DFT results

SnSi4Ge5 (space group I-4), -1% uniaxial strain along [100]
functional: r2SCAN
cell parameter along the c axis: 5.672 Å
ρ: 4.399 g/cm3
mean nearest-neighbor separation: 2.418 Å
shortest Sn–X distance (X in the first shell): 2.611 Å
longest Sn bond length in the first coordination shell: 2.615 Å
strain averaged over the two transverse directions: 0.247 %

3R-MoS2 (space group R3m, #160)
functional: HSE06@PBE
computed band-gap energy: 1.40 eV

cubic Co2FeTl (space group Fm-3m, #225), in the unit cell of Co2FeAl
functional: LDA
net magnetization: 1.19 μ_B/atom

fcc Ag
functional: revPBE
mean atomic volume: 18.7 A^3/atom
experimental value: volume 17.05 Å³/atom (293 K, diffraction)

tetragonal CaSnTi2O6 (space group P4mm, #99)
functional: PBEsol
remark: without LO-TO splitting
highest-frequency Γ mode without LO–TO splitting: 855 cm⁻¹

rhombohedral Cd2Zn2S3Se (space group R3m, #160), under uniaxial strain of +3% in the [0001] direction
functional: r2SCAN+D3(BJ)
hole eff. mass (directional harmonic avg.): 0.410 m_0

trigonal TaVCN (space group P31m, #157)
functional: PBEsol
DOS within ~0.4 eV of E_F: 0.606 states/eV per atom

hexagonal La2O3
functional: LDA
remark: doubtful
CBM effective mass: 1.24 m_0

h-BN (space group P63/mmc), +2.4% uniaxial strain along [11-20], other dimensions held
functional: LDA
E_strain: 13.04 meV per atom
applied uniaxial stress (σ > 0 for tension): 21.06 GPa

cubic Cr3Si (space group Fm-3m, #225), under biaxial strain of +3% in the (110) plane, other dimensions fixed
functional: PBEsol
remark: doubtful
mean nearest-neighbor separation: 2.470 Å
shortest Cr–X distance (X in the first shell): 2.468 Å
longest Cr bond length in the first coordination shell: 2.524 Å

MgZn2O3 (space group Cc), -4.5% uniaxial strain along [001]
functional: PBEsol
hole eff. mass (directional harmonic avg.): 0.757 m_0
E_strain: 8.736 meV per atom
applied uniaxial stress (σ > 0 for tension): -4.931 GPa

Cs2AuAsI6 (space group P4/mmm)
functional: LDA
DOS within ~0.2 eV of E_F: 0.286 states/eV per atom

tetragonal Sr2ZrTiO6 (space group I4/m, #87), P = 1.5 GPa
functional: PBE
computed minimum vertical band gap: 2.593 eV

orthorhombic KCuH2O2 (space group Amm2, #38)
functional: PBE
ρ: 3.014 g/cm3
mean nearest-neighbor separation: 1.407 Å
length of lattice vector a: 3.651 Å
lattice constant b: 3.742 Å
cell parameter along the c axis: 11.02 Å
average distance from the Cu site to the atoms in its nearest-neighbour shell: 2.020 Å

rhombohedral InGaAl2O6 (space group R3, #146)
functional: PBEsol
mean atomic volume: 9.9 A^3/atom

monoclinic Ge2As2STe4 (space group Cm, #8)
functional: SCAN
computed band-gap energy: 0.24 eV

monoclinic Fe2Ni5 (space group C2/m, #12)
functional: PBE
net magnetization: 1.20 μ_B/atom

BiSbTe3, sheet, -3% biaxial strain in its plane
functional: r2SCAN+D4
remark: doubtful
ionization potential: 4.94 eV

tetragonal SrCa6Si (space group P4/mmm, #123)
functional: PBEsol
mean atomic volume: 34.7 A^3/atom

tetragonal BaTiO3, under biaxial strain of +1.6% in the (110) plane
functional: PBE
mean atomic volume: 13.7 A^3/atom
experimental value: unstrained BaTiO3 (P4mm): volume 12.86 Å³/atom (diffraction)

CsLuSn2O6 (space group Amm2), at 1.5 GPa
functional: r2SCAN
length of lattice vector a: 8.107 Å
lattice constant b: 5.752 Å
cell parameter along the c axis: 5.867 Å
ρ: 7.785 g/cm3
mean nearest-neighbor separation: 2.143 Å

tetragonal PbTiO3 (space group P4mm, #99), under uniaxial strain of -2.25% in the [001] direction
functional: PBEsol
computed minimum vertical band gap: 2.840 eV

B5P3As2 (space group R3m)
functional: GFN1-xTB (tight binding)
mean atomic volume: 12.4 A^3/atom

Fe3Ni20B6 (space group Fm-3m)
functional: PBE
max. atomic spin moment m_s: 3.140 μB

hexagonal ordered Pd2Si0.5Ge0.5 (space group P-6m2, #187)
functional: PBEsol
DOS within ~0.2 eV of E_F: 0.471 states/eV per atom

orthorhombic Ba2CaTi3O9 (space group Amm2, #38), under biaxial strain of +0.75% in the (001) plane
functional: PBE
mean atomic volume: 13.1 A^3/atom

cubic PbZrO3 (space group Pm-3m, #221)
functional: PBE
computed band-gap energy: 2.33 eV

monoclinic ordered MoS1.75Se0.25 (space group Cm, #8), under biaxial strain of +1.6% in the (100) plane
functional: r2SCAN+D3(BJ)
length of lattice vector a: 25.33 Å
lattice constant b: 3.236 Å
cell parameter along the c axis: 5.603 Å
ρ: 5.096 g/cm3
mean nearest-neighbor separation: 2.421 Å
shortest Se–X distance (X in the first shell): 2.527 Å

orthorhombic InB3N2As2 (space group Imm2, #44)
functional: PBE+D3(BJ)
remark: doubtful
CBM effective mass: 0.67 m_0

ZrSi5C3Ge3 (space group Pm), at 16 GPa
functional: PBEsol
DOS within ~0.4 eV of E_F: 0.252 states/eV per atom

CoCu2 (space group I4/mmm), +1% biaxial strain in the (110) plane
functional: vdW-DF-cx
DOS within ~0.2 eV of E_F: 0.834 states/eV per atom
Fermi-surface average of v_F: 3.507 10⁵ m/s
spin polarization around the Fermi energy: -61.49 %
max. atomic spin moment m_s: 1.537 μB
E_strain: 0.906 meV per atom
average in-plane stress (σ_xx + σ_yy)/2 (tensile > 0): 1.398 GPa

trigonal Ga2InN3 (space group P-3m1, #164)
functional: PET-OMat-S (machine-learned potential)
bulk modulus B: 188 GPa